First-principles data

Formula & Space group & Case & Functional & Remark & Result & experiment \\
\hline
bcc indium & - & - & BLYP & - & mean atomic volume 32.0 Å³/atom & In (I4/mmm): volume = 25.49 Å³/atom (diffraction) \\
In2GaAlS6 & R3 & - & MACE-MPA-0 (machine-learned potential) & - & heat of formation -0.61 eV/atom & - \\
ordered Ru2Si0.5Ge0.5 & P-6m2 & same cell size and shape as Co4SiGe & GGA-PBE & - & average distance from each atom to its closest neighbor 2.335 Å; average first-shell bond length around the Ru site 2.536 Å & - \\
Cu1 F8 Na4 Pd1 & P-1 & under biaxial strain of -1.2% in the (001) plane & MACE-MPA-0+D3(BJ) (machine-learned potential) & - & mean atomic volume 12.8 Å³/atom & - \\
w-aluminum nitride & - & under biaxial strain of +1.2% in the (0001) plane & PBE+D4 & - & E(ε) − E(0) 4.044 meV atom⁻¹; average in-plane stress (tensile positive) 5.294 GPa & - \\
ordered GeHf0.5Ti0.5O3 & Fm-3m & - & SevenNet-0 (machine-learned potential) & without LO-TO splitting & highest Γ-point phonon frequency 924 cm⁻¹ & - \\
Ba1 Bi1 Hf1 Na1 O6 & F-43m & [110] axis strained uniaxially by -1.5% & r²SCAN & doubtful & directionally averaged hole effective mass (harmonic mean) 1.472 m₀ & - \\
CuCr4VS8 & F-43m & - & SevenNet-l3i5 (machine-learned potential) & not the ground state & incompressibility 90 GPa & - \\
chalcopyrite ZnGeAs2 & I-42d & -0.5% biaxial strain in the (110) plane & PBE+D3(BJ) & doubtful: the gap is so narrow that the bands may be crossed or inverted & calculated band gap 0.05 eV & unstrained ZnGeAs2 (I-42d): band gap = 1.15 eV \\
SnGeO4 & Cmmm & +1.6% uniaxial strain along [100], other dimensions held & rigid-ion Morse (force field) & without LO-TO splitting & highest Γ-point phonon frequency 896 cm⁻¹ & - \\
Cd1 Pb1 S1 Se1 & P63mc & - & GGA-PBE & - & lowest zone-centre optic mode frequency (negative when imaginary) 11.62 cm⁻¹ & - \\
orthorhombic nickel germanide & Pnma & - & GGA-PBE & - & mean atomic volume 13.7 Å³/atom & volume = 13.40 Å³/atom (diffraction) \\
Ca2 H3 N1 O6 & P-62m & - & GGA-PBEsol & - & calculated Eg (direct) 3.312 eV & - \\
B1 In2 N6 Y3 & P4mm & - & revPBE & doubtful: it includes the strain energy of another functional's geometry & heat of formation -0.33 eV/atom & - \\
cubic lutetium dihydride & - & under biaxial strain of -1% in the (001) plane & PBEsol+D3(BJ) & - & mean atomic volume 9.7 Å³/atom & unstrained LuH2 (Fm-3m): volume = 10.62 Å³/atom (diffraction) \\
Ge1 Si1 Ta1 Ti1 & Pmmn & under biaxial strain of -1.2% in the (100) plane & r²SCAN & - & lattice parameter a 3.641 Å; unit-cell parameter b 4.578 Å; lattice constant c 7.431 Å; ρ 8.836 g/cc; average distance from each atom to its closest neighbor 2.565 Å; minimum first-shell distance around Si 2.530 Å & - \\
Mg1 O2 Sn1 & P21/m & - & HSE06@PBE & - & calculated Eg (direct) 3.180 eV & - \\
Co3 Ir1 Ru2 Ta2 & C2/m & under biaxial strain of +0.75% in the (001) plane & PET-MAD-S 1.6 (machine-learned potential) & - & mean atomic volume 13.5 Å³/atom & - \\
C2 Ta2 V1 & R-3m & - & GGA-PBEsol & - & mean atomic volume 11.7 Å³/atom & - \\
In1 N3 Sc2 & C2/m & under biaxial strain of -2.4% in the (001) plane & DFT-LDA & - & longest N–neighbour distance in the first coordination sphere 2.395 Å; out-of-plane strain normal to (001) 1.760 % & - \\
ordered InSb0.5As0.5 & P-4m2 & P = 6 GPa & GGA-PBE & - & lattice parameter a 4.377 Å; lattice constant c 6.174 Å; ρ 5.985 g/cc; average distance from each atom to its closest neighbor 2.648 Å; minimum first-shell distance around Sb 2.742 Å; longest Sb–neighbour distance in the first coordination sphere 2.742 Å & - \\
Nb3Mo3CoAg & R3 & - & MACE-MPA-0 (machine-learned potential) & without LO-TO splitting & highest Γ-point phonon frequency 209 cm⁻¹ & - \\
C2 N3 Nb2 W3 & P-6m2 & - & r²SCAN & - & mean atomic volume 10.7 Å³/atom & - \\
Al2 As3 In4 N3 & P3m1 & - & SevenNet-l3i5 (machine-learned potential) & - & mean atomic volume 20.1 Å³/atom & - \\
SnF4 (tin tetrafluoride) & I4/mmm & - & rev-vdW-DF2 & - & calculated band gap 3.06 eV & - \\
Li2CuBr3 & P-3m1 & - & AM05 & doubtful: it includes the strain energy of another functional's geometry & heat of formation -1.04 eV/atom & - \\
Ge1 Mn3 & P63/mmc & - & GGA-PBEsol & - & net magnetic moment μ 1.10 μ_B/atom & Ge1 Mn3 (D0_22, I4/mmm): saturation moment per atom = 0.23 μB (298 K, composition Mn3.4Ge) \\
Pd1 Ru3 & Pm-3m & - & GGA-PBEsol & - & mean atomic volume 13.6 Å³/atom & - \\
orthorhombic silicon diselenide & - & under biaxial strain of +0.75% in the (001) plane & rev-vdW-DF2 & - & mean atomic volume 28.0 Å³/atom & unstrained SiSe2 (Ibam): volume = 28.28 Å³/atom (diffraction) \\
cubic perovskite BTO & - & under biaxial strain of +1.5% in the (001) plane & GW (G₀W₀@LDA) & - & calculated band gap 3.00 eV & unstrained BaTiO3 (Pm-3m): band gap = 3.41 eV (thermal gap from high-temperature equilibrium conductivity (above 600 C), conductivity minimum vs PO2) \\
Cd1 O2 Sn1 & P4mm & - & DFT-LDA & doubtful: it includes the strain energy of another functional's geometry & heat of formation -1.17 eV/atom & - \\
ordered In0.5Al0.5N & P3m1 & - & PBEsol0 & - & calculated band gap 2.54 eV & In0.5Al0.5N (alloy, wurtzite, P63mc): optical gap = 2.56 eV (film, sputtered on sapphire, degenerate n-type 10^20-10^21 cm-3, Burstein-Moss shifted) \\